With optB88-vdW, we obtain for CsSrCl3 in Cm, monoclinic (uniaxial [100] strain of +1.5%) (remark: doubtful) a V/N of 36.3 A^3/atom.
Calculations on BiRuO3 in R3c, rhombohedral with GGA-PBEsol yield a V/N of 11.8 A^3/atom.
Calculations on PtSSe in P3m1, trigonal (uniaxial [1-100] strain of +2%) with PBE+D3(BJ) yield a V/N of 18.5 A^3/atom.
Calculations on cubic perovskite SrRuO3 (pressurized to 10 GPa) with r²SCAN (remark: doubtful) yield a V/N of 11.7 A^3/atom. Experiment gives SrRuO3 (Pnma) at ambient pressure a volume of 12.08 Å³/atom (diffraction).
Calculations on Ga4NP3 in R3m with PET-MAD-S 1.6 (machine-learned potential) yield a V/N of 17.9 A^3/atom.
With GGA-PBEsol, we obtain for BaTi2SnO6 in P4/mmm a V/N of 12.3 A^3/atom.
With r²SCAN, we obtain for YInN2 in P4/mmm, tetragonal (-1% biaxial strain parallel to (001)) a V/N of 13.6 A^3/atom.
Calculations on ordered W0.5Mo0.5S2 in P-6m2, hexagonal (+1.5% biaxial strain parallel to (0001)) with PBE+D3(BJ) yield a V/N of 17.8 A^3/atom.
With PET-OMAD-S+D3(BJ) (machine-learned potential), we obtain for laitakarite (Bi4Se3) in R-3m a V/N of 28.0 A^3/atom. In experiments on it, the volume is 30.08 Å³/atom (diffraction).
Calculations on Co2Ag3Cu11 in P3m1 with DFT-LDA yield a V/N of 12.0 A^3/atom.
With GGA-PBE, we obtain for HfTa2C3 in P-3m1, trigonal a V/N of 11.4 A^3/atom.
With GGA-PBE, we obtain for δ′-NbN in P63/mmc a V/N of 10.9 A^3/atom. Measurements on it find a volume of 10.55 Å³/atom (diffraction).